At the optB88-vdW//rev-vdW-DF2 level, adsorbed C$_{2}$H$_{6}$ on β-phase Mo$_{2}$N(001) with a mixed Mo–N termination (remark: the same calculation in rev-vdW-DF2 missed its lab check) shows an E$_{ads}$ (negative if bound) of -0.38 eV and a formation energy (reference species: CH$_{4}$(g), H$_{2}$(g)) of 0.33 eV. At the transition-state theory on rev-vdW-DF2//r2SCAN+rVV10 level, the reaction O-H* + RuO4 → O-RuO3(OH)* on β-Si3N4(0001) with 6.0 OH and 6.0 NH per nm² (1.50 nm² cell, gas at 10 Pa) (remark: this method missed its lab check on sticking probabilities; the product can fall back, so it assumes a further step that takes 1 s; the slab has a lower form) shows a lg(r$_{net}$ / s⁻¹) per site, competing pathways excluded, T = 150 °C of -20.7, a lg(r$_{net}$ / s⁻¹) per site, competing pathways excluded, T = 250 °C of -19.1, a lg(r$_{net}$ / s⁻¹) per site, competing pathways excluded, T = 350 °C of -18.0 and a lg(r$_{net}$ / s⁻¹) per site, competing pathways excluded, T = 450 °C of -17.2. At the r2SCAN level, Se migration along the Σ5 (210)[001] symmetric tilt grain boundary in fcc Ag (remark: this method missed its lab check) shows an energy of Se in the substitutional position above its ground-state configuration there of 0.00 eV and a relative energy of the Se interstitial or interstitialcy, referenced to the most stable Se state there of 0.29 eV. According to PBE0-D3(BJ)//ωB97X-D3(BJ), the product complex of the gas-phase silylation Ru(MeCp)2 + SiH4 → Ru(MeCp)(SiH3) + MeCpH (singlet; MeCpH: 1-methylcyclopentadiene) (remark: not checked against measurements) has an enthalpy change from the free reactants at 298 K of 30.8 kJ mol⁻¹. At the HSE06 on r2SCAN geometries level, a Zn atom (neighbours O at 1.99, 2.05, 2.06 and 2.08 Å; H at 1.60 Å; nearest metal Ga at 2.79 Å; 1.6 Å from the defect) at interstitial H (charge 0; as H on metal; nearest metals Zn at 1.6 Å, Ga at 2.6 Å, Zn at 3.2 Å, Ga at 3.4 Å and In at 3.4 Å) in amorphous indium gallium zinc oxide with an atomic ratio of In:Ga:Zn = 1:2:1 (remark: a learned potential made the glass; the structure isn't a minimum in HSE06; this form is never the stable one in HSE06) shows a s-channel spin population in the atom's projector augmented-wave sphere of -0.007 electrons, a spin-up minus spin-down p occupancy of the atom's PAW sphere of 0.030 electrons and a n$_{d}$↑ − n$_{d}$↓ in the atom's PAW sphere of 0.093 electrons. At the RPBE//rev-vdW-DF2 level, the reaction Rh(CH2CHCHCH2)* → Rh(CH2CHCCH2)* + H* on Rh(211) shows an E$_{a}$ from the adsorbed reactant of 0.94 eV. According to r2SCAN, K interstitial in hydrogenated amorphous silicon nitride (a-SiN:H, 20 at.% H) (charge +1, mean over cells) (remark: the glass is a bond-switching model) has a Bader charge of potassium (K) at the saddle point of the diffusion hop of 0.80 e, a net spin moment at the transition state of migration of 0 μB, a nearest-neighbour distance of K at the migration saddle point of 2.27 angstrom and a saddle-point strain energy of the amorphous network during migration of 1.16 eV. According to HSE06 (partly with r2SCAN force constants) + T-matrix and Boltzmann transport, V on Si's site in 4H-SiC [P63mc] (4H polytype, quasi-cubic (k) Si site, charge -1, 2 unpaired electrons, no free-carrier scattering, 1e20 defects/cm³, 300 K, relaxation-time approximation) (remark: the same calculation in r2SCAN missed its lab check on dopants that give free carriers; the defect's scattering is probably a little low; leaves out scattering by the defect's spin or reorientation; from a small supercell, whose images affect the defect strongly) has a ν at 50% cumulative κ$_{L}$ of 2.7 THz and a phonon mean free path at 50% cumulative thermal conductivity of 1400 nm. At the PBEsol level, site-exchange disorder in Al$_{3}$V (vanadium trialuminide) [I4/mmm] (D022 structure, long-range order parameter 0.75, where 1 is ordered and 0 random) shows a volumetric mass density of 3.74 g/cm³ and a volume change relative to the perfect crystal with the same number of lattice sites (uncertainty at least 0.5 percentage points) of 1.5 %. At the r2SCAN level, Ru on Hf's site in monoclinic HfO2 [P21/c] (net spin 2 μB at charge 0 and 1 μB at charge -1) (remark: the host also self-traps holes; such energies were too low in their lab check) shows a vertical emission energy for radiative hole capture at charge state -1 of 1.46 eV and a vertical valence-band-to-defect transition energy, initial charge 0 of 3.00 eV. According to HSE06, a boron–nitrogen defect pair (B$_\text{Mg}$–N$_\text{O}$) in MgO (magnesia) [Fm$\bar{3}$m] (in its lowest form at each charge) (remark: not checked against measurements) has a ΔE^f (q = -2, E$_{F}$ = E$_{v}$, hydrostatic, ΔV/V$_{0}$ = -1.5%) of 243 meV, a ΔE^f (q = -2, E$_{F}$ = E$_{v}$, hydrostatic, ΔV/V$_{0}$ = +1.5%) of -244 meV, a change in defect formation energy at -2% biaxial strain in the (001) plane, most favorable orientation, charge state -2, Fermi level at the VBM of 219 meV, a change in defect formation energy at +2% biaxial strain in the (001) plane, most favorable orientation, charge state -2, Fermi level at the VBM of -695 meV, a formation enthalpy change of the defect in charge state -2 with uniaxial loading along [110] to -1% strain, preferred orientation, Fermi energy at the valence-band edge of 12 meV and a formation enthalpy change of the defect in charge state -2 with uniaxial loading along [110] to +1% strain, preferred orientation, Fermi energy at the valence-band edge of -248 meV. At the one-shot HSE06 on r2SCAN+rVV10 orbitals and geometries level, a free-standing (001) film of 6 cation layers cut from tetragonal (P42/nmc) ZrO2 (indexed on a 3.6 × 3.6 × 5.2 Å cell, at -3% biaxial strain, bare) (remark: not checked against measurements; the k-mesh can miss a band edge) shows an electron affinity E$_{vac}$ − E$_{C}$ (bulk E$_{C}$, avg. of both faces) of 2.83 eV. At the r2SCAN-D4//ωB97X-D3(BJ) level, the gas-phase dissociation IrCp(CO)(N2) → IrCp(CO) + N2 (remark: not checked against measurements; a ground state's spin is unsure) shows a bond dissociation energy at 0 K of 1.52 eV. At the RPBE level, PbCdNa$_{2}$ [F$\bar{4}$3m] shows a cell length a of 7.659 angstrom. In the lab, it shows a = 7.39 Å (diffraction). At the r2SCAN ΔSCF level, a magnesium–oxygen defect pair (Mg$_\text{Al}$–O$_\text{N}$) in w-aluminum nitride (charge 0, atom: Mg with 3 N at 2.00 to 2.03 Å and 1 O at 2.08 Å, part of the defect) (remark: such values missed their lab check, which had only other elements; the frozen core may make Mg's shifts 10 to 20% too large) shows a Mg 2p XPS chemical shift vs. Mg on the Al site (q = -1) of 1.19 eV, an initial-state contribution to the Mg 2p core-level shift relative to substitutional Mg on the Al site in charge state -1 of 1.10 eV and a final-state relaxation contribution to the Mg 2p BE shift (reference: Mg on the Al sublattice at charge -1) of 0.09 eV. At the transition-state theory on rev-vdW-DF2//r2SCAN+rVV10 level, the reaction MoCl5 → MoCl4* + Cl* at a full inhibitor layer of hexafluoroacetylacetone (enol) (bound by Hhfac → C5HO2F6* + ½ H2; 2.8 per nm²) on TiN(100) (clean surface) (1.78 nm² cell, gas at 10 Pa) (remark: not checked against measurements; a product has no bond to the surface, and might desorb; an unconfirmed saddle; other bonds change too; the adsorbed precursor is ionized, so this holds only at about one per cell; the product can fall back, so it assumes a further step that takes 1 s; with estimated vibrations) shows a lg(r$_{net}$ / s⁻¹) per site, competing pathways excluded, T = 250 °C of -11.1, a lg(r$_{net}$ / s⁻¹) per site, competing pathways excluded, T = 400 °C of -10.5 and a lg(r$_{net}$ / s⁻¹) per site, competing pathways excluded, T = 550 °C of -11.3.